| formula | symmetry | system | method | result | measured |
|---|---|---|---|---|---|
| RhZn₇ intermetallic | No. 225 | - | r²SCAN, from the optical spectrum | Drude plasma frequency 6.62 eV | - |
| CsNO₃ (cesium nitrate) | No. 59 | - | the Bethe-Salpeter equation for an X-ray absorption spectrum (on r²SCAN's bands) | σ_abs at the first O K-edge XAS peak (BSE) 2.46 Mb | - |
| Al2 Ge2 O7 | No. 15 | compare: mixture | LDA | V_0 (LDA) 11.18 A^3/atom; energy of formation ΔE_f (DFT-LDA) -2.582 eV per atom | volume 11.39 Å³/atom (diffraction) |
| SnTe₂ (tin ditelluride) | No. 164 | - | r2SCAN | magnetic moment 0.0 μB/atom | - |